B2 W0.5Mo0.5, vanadium dopant on a W site, 1/16 substitution by r2SCAN+SOC → substitutional energy -0.55 eV
AuBa2Si (11-20) in R3m, No. 160, 6.7-Å-thick slab by r²SCAN → work function φ 2.40 eV
ZnGeN2 in I-42d by GGA-PBEsol → average volume per atom 11.3 Å3/atom [lab value: ZnGeN2 (Pna21): volume 11.40 Å³/atom (diffraction)]
Co3Ru2 (001) in Immm, No. 71, 12.6-Å-thick slab by PBEsol+SOC → magnetic moment per atom 1.01 Bohr magnetons per atom
GeS2 in Fdd2, No. 43, Si dopant on a Ge site (site 1 of 2), 1/12 substitution by HSE → theoretical max. energy gap near EF 3.618 eV, theoretical HOMO-LUMO gap 3.618 eV [lab value: undoped GeS2 (amorphous, glass): optical gap 3.2 eV (approximate)]
BiAgRb2Cl6 (100) in I4/m, No. 87, 14.6-Å-thick slab by SG4 → CBM depth below vacuum 3.58 eV
Cs2SeS2 in Cmc21 by MACE-MPA-0 (machine-learned potential) → average volume per atom 37.4 Å3/atom
Ta2Te3 in C2/m, No. 12, two-dimensional (2D) nanosheet, 2-layer by r2SCAN+D3(BJ) → theoretical VBM–CBM gap 0.00 eV
Al3Ga3AsSb5 in P3m1, No. 156 by r2SCAN50 → theoretical max. energy gap near EF 2.961 eV, theoretical HOMO-LUMO gap 2.961 eV
VZrHf5Sb2 in Amm2, No. 38 by PBEsol+DMFT → maximum long-time d-shell magnetic moment in the paramagnetic phase 0.246 Bohr magnetons, largest instantaneous d-electron local moment 1.884 Bohr magnetons, quasi-particle mass in units of the bare band mass 1.063
Cu5PdY6 in Cmmm, No. 65 by GGA-PBEsol → near-Fermi-level density of states (DOS, window half-width ≈ 0.4 eV) 0.700 states/eV per atom, shear modulus (VRH average) 35.27 GPa, Young's modulus (Voigt–Reuss–Hill average) 92.43 GPa, Voigt-Reuss-Hill Poisson ratio ν_VRH 0.310, isotropic aggregate VP 4.423 km s⁻¹, transverse sound velocity vt of the polycrystalline aggregate 2.320 km s⁻¹
ScZrRuCo in F-43m, (110) surface, 8.9 Å film by r²SCAN → ⟨dNN⟩ 2.646 Å, vertical distance between the film's topmost and bottommost nuclei 6.973 Å, shortest interatomic distance 2.554 Å
Pd2Pt2Co (110) in I4/mmm, No. 139, 5.7-Å-thick slab by r²SCAN → near-Fermi-level density of states (DOS, window half-width ≈ 0.2 eV) 1.072 states/eV per atom, spin polarization near the Fermi level -39.48 %, highest spin moment of any atom 2.341 Bohr magnetons
AgBa2 (010) in Pnma, No. 62, 9.5-Å-thick slab by PET-MAD-S 1.6 (machine-learned potential) → surface energy per unit area 0.44 J m⁻²
Ga2Ti2Hf (100) in P4/mbm, No. 127, 7.2-Å-thick slab by SG4 (remark: doubtful: it includes the strain energy of another functional's geometry) → surface energy per unit area 2.31 J m⁻²
Ba3AsPO2Se6 in P3m1, No. 156 by B3LYP → theoretical VBM–CBM gap 2.03 eV
CuTeSe in P213, (110) surface, 8.9 Å film by LDA → work function φ 5.13 eV
Ag2CaGe2 in I4/mmm, No. 139 by PET-OMAD-S (machine-learned potential) → average volume per atom 19.8 Å3/atom [lab value: volume 20.49 Å³/atom (diffraction)]
Ca2PdAu in P4/mmm, Na substituting for Ca, 1 in 16 by optB88-vdW → near-Fermi-level density of states (DOS, window half-width ≈ 0.4 eV) 0.416 states/eV per atom
SnAg4Sc5 in P4/mmm, No. 123 by GGA-PBEsol → average volume per atom 19.9 Å3/atom
TaZr2Se6, neutral Ta vacancy defect in a sheet, 36 atoms per supercell, pure elements as reference by r²SCAN → ΔEf 3.61 eV
AlInSc4N6 in P3m1, No. 156, Cd dopant on an In site, 1/4 substitution by r²SCAN → cell length a 3.164 Å, unit cell dimension c 15.36 Å, average nearest-neighbor distance at the 6-coordinate dopant site 2.358 Å, per-atom volume change ΔV/V0 0.264 %
In2AuBaSi (100) in I4mm, No. 107, 9.2-Å-thick slab by HSE (remark: doubtful: it includes the strain energy of another functional's geometry) → surface energy per unit area 0.68 J m⁻²
Ga3FeLa3Ge2 (10-10) in P-62m, No. 189, 12.3-Å-thick slab by HSE (remark: doubtful: it includes the strain energy of another functional's geometry) → surface energy per unit area 0.91 J m⁻²